| crystal | symmetry | system | method | remark | result | experimental value |
|---|---|---|---|---|---|---|
| CoIn2NiSb2 | R3m, rhombohedral | - | DFT (r2SCAN) | without LO-TO splitting | maximum zone-center phonon frequency (no LO-TO splitting) 196 cm^-1 | - |
| Rb2Li2ThO4 | C2/m | +0.75% biaxial strain in the (010) plane | DFT (r2SCAN) | without LO-TO splitting | maximum zone-center phonon frequency (no LO-TO splitting) 569 cm^-1 | - |
| CaF2-type NiSi2 | - | +1% uniaxial strain along [110] | GFN1-xTB (tight binding) | - | average volume per atom 15 A^3/atom | unstrained NiSi2 (Fm-3m): volume = 13.17 Å³/atom (diffraction) |
| Au2TeY2 | Amm2, orthorhombic | - | hybrid DFT (HSE06) | - | theoretical band gap Eg 0.0 eV | - |
| AsF5Tl2 | I4mm, tetragonal | - | PET-MAD-S 1.6 (machine-learned potential) | - | average volume per atom 19 A^3/atom | - |
| chalcopyrite AgInSe2 | - | +0.5% biaxial strain in the (110) plane | DFT (r2SCAN) | without LO-TO splitting | maximum zone-center phonon frequency (no LO-TO splitting) 205 cm^-1 | unstrained AgInSe2 (I-42d): highest zone-centre phonon = 219 cm⁻¹ (single crystal, polarised far-infrared reflectivity at room temperature) |
| Au2Ca2CoNiP4 | C222, orthorhombic | - | DFT (r2SCAN) | doubtful: two programs disagree under PBEsol | net magnetization 0.2 μB per atom | - |
| AuCuHg2 | P4/mmm, tetragonal | - | DFT (r2SCAN) | - | electronic density of states near the Fermi level (within about 0.4 eV) 0.283 states/eV per atom; highest zone-center phonon frequency of the computed cell 151.4 cm^-1 | - |
| GeNbP | P4/nmm, tetragonal | - | N12 | - | average volume per atom 15 A^3/atom | - |
| Sn2S3Te | P3m1 | on the lattice of Zr2S3Te | revTPSS | - | electronic density of states near the Fermi level (within about 0.2 eV) 0.231 states/eV per atom | - |
| ordered Sc0.5In0.25Ga0.25N | R-3m, rhombohedral | - | PET-OMAD-S (machine-learned potential) | - | stiffness matrix element C44 73.47 GPa; Poisson's ratio (Hill) 0.305; vL (polycrystal) 7.122 km s⁻¹; S-wave velocity of the polycrystalline material 3.772 km s⁻¹; Debye temperature derived from elastic moduli 563.4 K | - |
| ScRh5 | Cmmm | - | hybrid DFT (HSE06) | - | average volume per atom 14 A^3/atom | - |